{"compound": "trigonal Ba2H3I", "space_group": "P-3m1, #164", "method": "HSE06", "a-axis lattice constant [angstrom]": 4.499, "c-axis length [angstrom]": 8.090, "experiment": "a = 4.519 Å (single crystal, single-crystal X-ray diffraction)"}
{"compound": "trigonal Ba3SrFe2O9", "space_group": "P-3m1, #164", "method": "PBEsol+DMFT", "remark": "not the ground state", "largest local d moment surviving at long times in the paramagnet [Bohr magnetons]": 2.909, "largest instantaneous d-electron local moment [Bohr magnetons]": 3.171}
{"compound": "orthorhombic Ag2ClF2(001) surface", "space_group": "Fddd, #70", "system": "film thickness 7.1 Å", "method": "r2SCAN+D3(BJ)-ATM", "N(E) within ~0.2 eV of E_F [states/eV per atom]": 0.409}
{"compound": "hexagonal Zr4SiC2P", "space_group": "P-6m2, #187", "method": "r2SCAN+SOC", "N(E) within ~0.2 eV of E_F [states/eV per atom]": 0.315}
{"compound": "PtV2S6", "space_group": "C2/m", "system": "sheet, 2 layers", "method": "r2SCAN+D3(BJ)", "electron work function [eV]": 5.64}
{"compound": "orthorhombic Ag3AuAl2", "space_group": "Amm2, #38", "method": "WC", "remark": "doubtful: it includes the strain energy of another functional's geometry", "mixing energy relative to Au2Al and Ag2Al in the I4/mmm structure [meV per atom]": -14.69}
{"compound": "tetragonal YZrAs", "space_group": "P4/nmm, #129", "method": "r2SCAN-L", "N(E) within ~0.2 eV of E_F [states/eV per atom]": 0.869}
{"compound": "triclinic AgNiSO4F", "space_group": "P-1, #2", "system": "neutral O monovacancy (V_O) (site 2 of 4), 32-atom cell, μ_i = μ_i(pure element)", "method": "r2SCAN+rVV10", "E_form [eV]": 2.86}
{"compound": "cubic TiMn2Sb", "space_group": "Fm-3m, #225", "method": "r²SCAN", "remark": "doubtful", "Debye temperature from elastic constants [K]": 276.6}
{"compound": "scheelite-type BaWO4", "system": "Cu replacing W (Cu_W), 1/4 substitution", "method": "PBEsol+DMFT", "largest local d moment surviving at long times in the paramagnet [Bohr magnetons]": 0.159, "largest instantaneous d-electron local moment [Bohr magnetons]": 0.849}
{"compound": "tetragonal CaMg2Au2", "space_group": "I4/mmm, #139", "system": "Hf replacing Ca (Hf_Ca), 1/5 substitution", "method": "rSCAN", "N(E) within ~0.4 eV of E_F [states/eV per atom]": 0.445}
{"compound": "hexagonal Zr2Se(11-20) surface", "space_group": "P63/mmc, #194", "system": "film thickness 3.5 Å", "method": "GGA-PBEsol", "N(E) within ~0.2 eV of E_F [states/eV per atom]": 1.230}
{"compound": "BaSrPtGe", "space_group": "R3m", "system": "(11-20) surface, 11.0 Å film", "method": "r²SCAN", "γ_surf [J/m2]": 0.61}
{"compound": "monoclinic NbV3O10", "space_group": "Pm, #6", "method": "MS1", "remark": "doubtful: it includes the strain energy of another functional's geometry", "ΔE_f [eV atom⁻¹]": -2.40}
{"compound": "InGaN2", "system": "(100) film, about 8 Å thick ({11-20} on the underlying hexagonal axes)", "method": "HISS", "E_vac − E_VBM [eV]": 6.38}
{"compound": "monoclinic Na2NiPbO4", "space_group": "P2/m, #10", "method": "optB86b-vdW", "largest local spin magnetic moment μ_spin [Bohr magnetons]": 1.527}